Calculated properties

Crystal & Space group & Case & Theory & Remark & Result & experiment \\
\hline
NbMoWPt$_2$Si$_6$ & Cm, monoclinic & - & DFT (PBEsol) & - & DOS within ~0.4 eV of E$_F$ 0.468 states/eV per atom; Voigt–Reuss–Hill shear modulus 75.50 GPa; isotropic Young's modulus in the Voigt–Reuss–Hill (VRH) scheme 201.4 GPa; largest normal-mode wavenumber at the simulation cell's Brillouin-zone center 400.4 cm⁻¹; formation energy referenced to the Cm phases of NbMo$_2$Pt$_2$Si$_6$ and NbW$_2$Pt$_2$Si$_6$ 0.003 meV/atom; VRH Poisson's ratio 0.334 & - \\
SrSnS$_2$ & Pmn2$_1$, orthorhombic & neutral S vacancy defect ($\mathrm{v_{S}}$) (next to 5 Sn and 1 Sr), 32 atoms per supercell, pure elements as reference & PET-OMat-S (machine-learned potential) & - & defect formation energy 2.38 eV & - \\
Zn$_3$V$_2$O$_8$ (zinc orthovanadate) & Cmce, orthorhombic & Re incorporated on the vanadium sublattice ($\mathrm{Re_{V}}$), 1/4 substitution & r2SCAN meta-GGA & - & total magnetic moment per cell 2 μB & - \\
CsMnBr3 & P63/mmc & - & r²SCAN+rVV10 & not the ground state & largest on-site spin moment 4.585 μB & ordered moment 3.3 μB (for Mn, extrapolated to 0 K, by neutron scattering) \\
Sc$_2$S & P4/nmm, tetragonal & neutral Sc vacancy defect ($\mathrm{v_{Sc}}$) (5-fold site), 24-site supercell, μ_S at the S-rich limit & r2SCAN meta-GGA & - & defect formation energy -0.30 eV & - \\
Li$_2$TiF$_6$ (lithium hexafluorotitanate) & P$\bar{3}$1m, trigonal & O incorporated on the F sublattice ($\mathrm{O_{F}}$), x_O = 2.78% & r2SCAN meta-GGA & doubtful & theoretical width of the largest electronic gap close to E$_F$ 2.276 eV & - \\
Ti$_4$WCo$_3$ & P4/mmm, tetragonal & (110) surface, film 8.5 angstroms in thickness & r2SCAN meta-GGA & - & WF 4.32 eV & - \\
KNaRu$_2$O$_6$ & C2/c, monoclinic & (001) surface, film 3.4 angstroms in thickness & HSE06 hybrid DFT & not the ground state; doubtful: a missing or small moment may come from starting with too little spin, or none & ionization energy 4.76 eV & - \\